[DFT-r2SCAN] Pd₂Se in Pnma: calculated band gap = 0.00 eV [experimental value: Pd2Se (phase not stated): band gap 0 eV (a metal, no gap)]
[DD-RSH-CAM with spin-orbit coupling] ZrSnO₄ in P2/c: calculated band gap = 6.51 eV
[DFT-HSE06] orthorhombic perovskite cadmium metatitanate in Pnma: calculated band gap = 3.75 eV [experimental value: band gap 2.8 eV (powder, diffuse reflectance)]
[DFT (LDA)] MgGeO3 in Pbca: calculated band gap = 3.17 eV [experimental value: optical gap 5.68 eV (polycrystal, 295 K, diffuse reflectance)]
[DFT-HSE06] indium thioiodide (InSI) in P2₁/c: calculated band gap = 2.94 eV
[DD-RSH-CAM with spin-orbit coupling] Cu2InAlSe2S2 in P1: calculated band gap = 2.29 eV
[DFT-r2SCAN] TmZrN₂ in R3̄m (remark: 4f levels left out): calculated band gap = 0.00 eV
[DFT-HSE06] Mn₄H₇ in P4̄3m: calculated band gap = 0.00 eV
[DFT-HSE06] RbAg₂AsS₄ in I4̄2m: calculated band gap = 1.88 eV
[DFT-HSE06] MgCrO4 in C2/m: calculated band gap = 3.94 eV
[r2SCANh] Zr₃TiO₈ in I4̄2m: calculated band gap = 4.85 eV
[DFT-HSE06] BiAl(BO₃)₂ in R3̄: calculated band gap = 5.60 eV
[DFT-HSE06] TiSn7O16 in Immm: calculated band gap = 3.39 eV
[DFT-HSE06] La₇Nb₃W₄O₃₀ in P1̄: calculated band gap = 4.92 eV
[r2SCAN+rVV10] barite (barium sulphate): calculated band gap = 7.05 eV
[DD-r2SCANH with spin-orbit coupling] ZnBeTe2 in P-4m2: calculated band gap = 2.52 eV